Simulation summary

[DFT-PBE] Ni2PBr (P3m1): calculated energy gap = 0.00 eV
[PW91] HfSnO4 (Cmmm), (001) biaxial strain, ε = -1.5%: calculated energy gap = 2.48 eV
[HSE06@PBE] HfSn2S5Se, sheet, -1.5% biaxial strain in its plane: calculated energy gap = 1.50 eV
[DFT (r2SCAN)] CoIr3 (Pmmm): calculated energy gap = 0.00 eV
[DFT-PBE] AgAlPt3O8 (R3m), (0001) biaxial strain, ε = -2%: calculated energy gap = 1.00 eV
[DFT-PBEsol] Na3H6TaO7 (R3), (0001) biaxial strain, ε = +0.8%: calculated energy gap = 4.10 eV
[DFT-PBE] BST 50/50 (P4/mmm): calculated energy gap = 1.75 eV; vs measured: Ba0.5Sr0.5TiO3 (alloy, Pm-3m): optical gap = 3.96 eV (film)
[DFT (LDA)] NbNi (P4/nmm), at 7.5 GPa: calculated energy gap = 0.00 eV
[r2SCAN+D3(BJ)] Al2SeS (R3m), constrained to the Ga2SeS lattice: calculated energy gap = 1.46 eV
[DFT-PBE] CsRbLi4Cl6 (C2/m), (001) biaxial strain, ε = -0.5%: calculated energy gap = 5.21 eV
[hybrid DFT (HSE06)] 2H-indium monoarsenide, (0001) biaxial strain, ε = -1.5%: calculated energy gap = 0.00 eV; vs measured: InAs (wurtzite, P63mc): band gap = 0.48 eV (nanostructure, 10 K, polarized photocurrent spectroscopy)
[PW91] high-temperature hexagonal caesium copper trichloride, at 2 GPa: calculated energy gap = 0.00 eV; vs measured: CsCuCl3 (perovskite): optical gap = 2.2 eV (film, direct, UV-Vis Tauc plot)
[HSE06@PBE] Ga8Te3Se3S2 (Cm), uniaxial strain ε = +4.5% along [010]: calculated energy gap = 0.87 eV
[DFT-PBEsol] Ni2ZnGe (Fm-3m), at 6 GPa: calculated energy gap = 0.00 eV
[DFT (r2SCAN)] Cu4NF (P-43m): calculated energy gap = 0.15 eV
[PBE+rVV10L] Ni3SnPbS2 (R-3m): calculated energy gap = 0.00 eV